Task: estimate the DFT-HSE06 result for SrN6 in Fddd (at 5 GPa).
Answer: calculated band gap 5.04 eV

Task: estimate the DFT-r2SCAN result for ilmenite-type ZnSnO3 in R-3 (-3% biaxial strain in the (0001) plane).
Answer: lattice constant a 5.140 Å, lattice constant c 14.46 Å, density 6.990 g/cm³, mean distance to the nearest neighbour 2.007 Å, shortest distance from Sn to its first shell of neighbours 2.012 Å and longest distance from Sn to its first shell of neighbours 2.103 Å
As measured, unstrained ZnSnO3 (R-3) has a = 5.284, c = 14.091 Å (powder, X-ray diffraction).

Q: What does PBEsol+DMFT give for LiRh2Mg in Fm-3m?
A: The largest lasting moment of a d shell in the paramagnet is 0.133 μB, the largest instantaneous moment of a d shell is 1.056 μB and the mass enhancement of the quasiparticles is 1.283.

Q: What does PET-OMat-S+D3(BJ) (machine-learned potential) give for SrGaAs in P3m1?
A: The lowest optical phonon at the zone centre (negative if imaginary) is 126.4 cm⁻¹.

Q: What does DFT (LDA) give for YPb2BiO6 in C2/m?
A: The electron effective mass is 0.51 m_e.

Q: What does HISS give for Ga-III in I4/mmm?
A: The calculated band gap is 0.00 eV.
Measurements on Ga (Cmce) find a band gap of 0 eV (a metal, no gap).

Q: What does DFT-r2SCAN give for Ag2MnPbS4 in I-42m?
A: The magnetic moment is 0.38 μB/atom.

Q: What does r2SCAN+D4+SOC give for InAlGa2As4 in I-4?
A: The energy of mixing from InGa3As4 and InAl3As4 in the I-42m structure is 1.898 meV/atom.

Task: estimate the BLYP result for InBiSbTe in P-1.
Answer: calculated band gap 0.00 eV

Task: estimate the rVV10 result for MoS2 in R-3m.
Answer: lowest optical phonon at the zone centre (negative if imaginary) 189.3 cm⁻¹

Q: What does DFT-HSE06 give for Cs3RbCu2P2 in Pm (-3.6% biaxial strain in the (100) plane)?
A: The calculated smallest direct gap is 1.677 eV.

Task: estimate the DFT-PBEsol result for half-Heusler MgPtSb.
Answer: volume 20.6 Å³/atom

Q: What does DFT-r2SCAN give for YIn2AlN4 in Pm (remark: without LO-TO splitting)?
A: The highest zone-center phonon is 692 cm-1.

Q: What does MACE-MPA-0 (machine-learned potential) give for KSrBi in P4/nmm?
A: The volume is 44.8 Å³/atom.

Task: estimate the MACE-MPA-0 (machine-learned potential) result for CrTiSi2C4 in P3m1 (remark: without LO-TO splitting).
Answer: highest zone-center phonon 706 cm-1

Task: estimate the EAM (force field) result for Pd3PtAg4 in C222.
Answer: shear modulus (Hill average) 43.48 GPa, Young's modulus (Hill average) 119.4 GPa, highest zone-centre vibration of the computed cell 206.8 cm⁻¹, energy of mixing from PdAg and PtAg in the I41/amd structure 21.11 meV/atom, Poisson's ratio (Hill average) 0.373 and longitudinal speed of sound in a polycrystal 4.122 km/s

Q: What does DFT-PBEsol give for TaNi6Al in P4/mmm (remark: without LO-TO splitting)?
A: The highest zone-center phonon is 330 cm-1.

Task: estimate the DFT (LDA) result for V4CrMo5 in Amm2 (remark: doubtful: it includes the strain energy of another functional's geometry).
Answer: formation energy -0.08 eV/atom

Q: What does DFT-PBEsol give for Hf5ZrO6 in P-6?
A: The lowest optical phonon at the zone centre (negative if imaginary) is 129.8 cm⁻¹.

Task: estimate the rVV10 result for Ba2Au2CoO2Se2 in I4/mmm (on the lattice of Ba2Ag2CoO2Se2).
Answer: density of states within about 0.2 eV of the Fermi level 0.491 states/eV per atom, spin polarisation near the Fermi level -70.13 % and largest spin moment on one atom 1.943 μB

Q: What does DFT-r2SCAN give for FrAlTe2 in P63/mmc?
A: The volume is 34.6 Å³/atom.

Q: What does DFT-PBEsol give for TaNbCu3Al3 in P4mm (-1.5% biaxial strain in the (001) plane) (remark: without LO-TO splitting)?
A: The highest zone-center phonon is 368 cm-1.

Q: What does DFT-PBEsol give for Zr4AgAl3 in I4/mmm?
A: The volume is 18.8 Å³/atom.

Task: estimate the r2SCAN+D3(BJ) result for 1T-HfSe2 in P-3m1 (+1.5% biaxial strain in the (0001) plane).
Answer: volume 25.7 Å³/atom

Q: What does DFT-PBEsol give for Ca6MgCd3Al2 in I4mm?
A: The longitudinal speed of sound in a polycrystal is 4.451 km/s, the transverse speed of sound in a polycrystal is 2.657 km/s and the elastic Debye temperature is 293.5 K.

Q: What does MACE-MPA-0 (machine-learned potential) give for rock-salt GaN in Fm-3m?
A: The energy relative to the wurtzite structure is 505.7 meV/atom.

Task: estimate the DFT-r2SCAN result for La3FeBi in R3m (-2% biaxial strain in the (0001) plane).
Answer: volume 28.5 Å³/atom

Task: estimate the PET-OMAD-S (machine-learned potential) result for Rb2BaMgSb2 in P-4m2.
Answer: elastic constant C44 5.59 GPa, Poisson's ratio (Hill average) 0.317, longitudinal speed of sound in a polycrystal 2.638 km/s, transverse speed of sound in a polycrystal 1.366 km/s and elastic Debye temperature 132.3 K

Task: estimate the revTPSS result for Ti2Pt3Ga in P4/mmm.
Answer: volume 15.2 Å³/atom

Task: estimate the r2SCAN+D3(BJ) result for BiSbSTeSe in Cm (+2% biaxial strain in the (100) plane).
Answer: lowest optical phonon at the zone centre (negative if imaginary) -45.68 cm⁻¹

Q: What does DFT-PBEsol give for PdAgO2 in P2/m?
A: The volume is 13.0 Å³/atom.

Q: What does evGW@r2SCAN give for MgZn3O2S2 in Pmm2?
A: The calculated band gap is 2.93 eV.